When K$_2$CoNiO$_3$ in C2/c is calculated with PBE+U, the enthalpy of formation is -1.3 eV atom⁻¹. When ordered InCl$_{0.5}$Br$_{0.5}$ in Amm2 is calculated with PET-MAD-S 1.6 (machine-learned potential), the enthalpy of formation is -0.9 eV atom⁻¹. We ran PBEsol on Ta$_3$SnTe$_6$ in P6$_3$/mcm and found that its enthalpy of formation is -0.3 eV atom⁻¹. When Sn$_5$Cd$_3$O$_8$ in P4mm is calculated with MACE-MPA-0 (machine-learned potential) (remark: doubtful: it includes the strain energy of another functional's geometry), the enthalpy of formation is -1.3 eV atom⁻¹. When Ru$_3$Pd$_2$Ge$_2$Si$_3$ in Cmmm is calculated with WC (remark: doubtful: it includes the strain energy of another functional's geometry), the enthalpy of formation is -0.4 eV atom⁻¹. We ran r²SCAN on Mn2FeNi3 in Pmmm (remark: doubtful: it includes the strain energy of another functional's geometry) and found that its enthalpy of formation is 0.0 eV atom⁻¹. We ran r²SCAN on WMo in Cmmm and found that its enthalpy of formation is 0.0 eV atom⁻¹. When LaErPAs in R3m is calculated with r²SCAN (remark: doubtful: it includes the strain energy of another functional's geometry), the enthalpy of formation is -1.7 eV atom⁻¹. We ran MACE-MPA-0 (machine-learned potential) on ordered Ge$_{0.875}$Sn$_{0.125}$S$_{0.5}$Se$_{0.5}$ in Cmmm and found that its enthalpy of formation is -0.2 eV atom⁻¹. When Cu$_2$AlN$_2$I in I$\bar{4}$m2 is calculated with SevenNet-l3i5 (machine-learned potential), the enthalpy of formation is 0.0 eV atom⁻¹. We ran PBEsol on ReSSe in P6$_3$mc (remark: doubtful: it includes the strain energy of another functional's geometry) and found that its enthalpy of formation is -0.2 eV atom⁻¹. We ran r²SCAN on CaPdCoP$_2$ in I$\bar{4}$m2 (remark: doubtful: it includes the strain energy of another functional's geometry) and found that its enthalpy of formation is -0.8 eV atom⁻¹. We ran PBE+D3(BJ) on VSe$_2$ in P$\bar{3}$m1 and found that its enthalpy of formation is -0.7 eV atom⁻¹. We ran PW91 on LaYO$_3$ in R$\bar{3}$c and found that its enthalpy of formation is -3.5 eV atom⁻¹. We ran MACE-MPA-0 (machine-learned potential) on LaRu3Si2 in P6/mmm and found that its enthalpy of formation is -0.7 eV atom⁻¹. When Y$_3$AlN$_4$ in R$\bar{3}$m is calculated with MACE-MPA-0 (machine-learned potential), the enthalpy of formation is -1.5 eV atom⁻¹. We ran MACE-MPA-0 (machine-learned potential) on Pb$_4$SOSeTe in Pm (remark: doubtful: it includes the strain energy of another functional's geometry) and found that its enthalpy of formation is -0.6 eV atom⁻¹. We ran LDA on Zr5TiN6 in P-3m1 (remark: doubtful: it includes the strain energy of another functional's geometry) and found that its enthalpy of formation is -2.1 eV atom⁻¹. We ran LDA on a two-dimensional (2D) nanosheet of SbScSeTe$_2$ and found that its enthalpy of formation is -0.7 eV atom⁻¹. When BaSrZr2O6 in P4/mmm is calculated with PBEsol, the enthalpy of formation is -3.4 eV atom⁻¹. We ran PBEsol on SrSn$_2$Si$_2$ in P$\bar{3}$m1 and found that its enthalpy of formation is -0.2 eV atom⁻¹. We ran LDA on NiAs2 in C2/c and found that its enthalpy of formation is -0.2 eV atom⁻¹. We ran AM05 on Pt4GeSi in Pmn21 (remark: doubtful: it includes the strain energy of another functional's geometry) and found that its enthalpy of formation is -0.5 eV atom⁻¹. When BaHgPbSe3 in P-6 is calculated with PBE, the enthalpy of formation is -0.6 eV atom⁻¹. We ran PBEsol on K2TaBiO6 in Fm-3m and found that its enthalpy of formation is -1.9 eV atom⁻¹. When In4AsP3 in Cc is calculated with PBEsol (remark: doubtful: it includes the strain energy of another functional's geometry), the enthalpy of formation is -0.2 eV atom⁻¹. When Sr4AlVO8 in C2/m is calculated with r²SCAN, the enthalpy of formation is -3.1 eV atom⁻¹. We ran SevenNet-0 (machine-learned potential) on FeCo$_2$Ga in Cmmm and found that its enthalpy of formation is -0.2 eV atom⁻¹. Experiment gives FeCo2Ga (Fm-3m) a formation enthalpy of -103 kJ/mol (give or take 0.027, at 298 K, by direct synthesis calorimetry). When Pd$_2$InGe in Pmn2$_1$ is calculated with MS2 (remark: doubtful: it includes the strain energy of another functional's geometry), the enthalpy of formation is -0.5 eV atom⁻¹. When ordered Hf$_{0.75}$Ti$_{0.25}$O$_2$ in P$\bar{4}$m2 is calculated with PBEsol, the enthalpy of formation is -3.4 eV atom⁻¹. When Mo3ReS4Se4 in P-6m2, No. 187 is calculated with LDA (remark: doubtful: it includes the strain energy of another functional's geometry), the enthalpy of formation is -0.8 eV atom⁻¹. When ordered Ga$_{0.25}$In$_{0.75}$Sb in Amm2 is calculated with PET-OMat-S (machine-learned potential), the enthalpy of formation is -0.1 eV atom⁻¹.